## rhombohedral YScO₂ in R3̄m
r²SCAN+rVV10 results
atomic volume: 16.6 Å³/atom

## orthorhombic NbAsTe in Immm
DFT-r2SCAN results
atomic volume: 21.4 Å³/atom

## trigonal Co₃₆O₃₇ in P3m1
r²SCAN+U results
atomic volume: 11.9 Å³/atom

## monoclinic Hf₈ON₂ in C2/m
r²SCAN+rVV10 results
atomic volume: 16.6 Å³/atom

## tetragonal Li₂SrGeS₄ in I4̄2m
HSE06+D3 results
atomic volume: 19.8 Å³/atom
measured: volume 20.73 Å³/atom (293 K, diffraction)

## Sc15SnGe32 in Cm
DFT-r2SCAN results
atomic volume: 18.7 Å³/atom

## monoclinic AgZnInTe₃ in Cm
DFT-r2SCAN results
atomic volume: 32.1 Å³/atom

## trigonal Sr₂CuIn₃ in P3m1
r²SCAN+rVV10 results
atomic volume: 28.0 Å³/atom

## triclinic Cs₈Mg₄CrO₄(SeO₄)₇·24H₂O in P1
DFT-r2SCAN results
atomic volume: 12.3 Å³/atom

## Mg2In2Te5 in P-3m1
DFT-r2SCAN results
atomic volume: 33.2 Å³/atom

## HoTaO4 in C2/c
DFT-r2SCAN results
atomic volume: 12.1 Å³/atom

## tetragonal Ta₅Te₂ in I4/mmm
r²SCAN+rVV10 results
atomic volume: 21.2 Å³/atom

## chalcopyrite AgAlTe₂
r²SCANh results
atomic volume: 30.6 Å³/atom
measured: volume 29.31 Å³/atom (diffraction)

## trigonal Ta₃C₂ in P3̄m1
DFT-r2SCAN results
atomic volume: 12.8 Å³/atom

## orthorhombic BiAlTe in Pnma
r²SCAN+rVV10 results
atomic volume: 31.9 Å³/atom

## trigonal Pd₂AuSn₂ in P3m1
DFT-r2SCAN results
atomic volume: 19.5 Å³/atom

## monoclinic Ag₂GaTe₃ in Cc
DFT-r2SCAN results
atomic volume: 30.8 Å³/atom

## orthorhombic SrIBr in Pnma
r²SCAN+rVV10 results
atomic volume: 37.0 Å³/atom

## orthorhombic K₂InBi in Pbcm
r²SCAN+rVV10 results
atomic volume: 36.1 Å³/atom

## PbMg24Zn4Ni3O32 in I4/mmm
r²SCAN+U results
atomic volume: 9.7 Å³/atom

## cubic Al₃₂N in P4̄3m, spin polarization neglected
DFT-r2SCAN results
atomic volume: 15.7 Å³/atom

## rhombohedral PtS in R3̄m
r²SCAN+rVV10 results
atomic volume: 17.6 Å³/atom
measured: PtS (P42/mmc): volume 18.36 Å³/atom (diffraction)

## triclinic Cd₃Re(H₂PO₃)₈·4H₂O in P1
DFT-r2SCAN results
atomic volume: 10.2 Å³/atom

## rhombohedral LaBi₃Te₆ in R3m
DFT-HSE06 results
atomic volume: 37.1 Å³/atom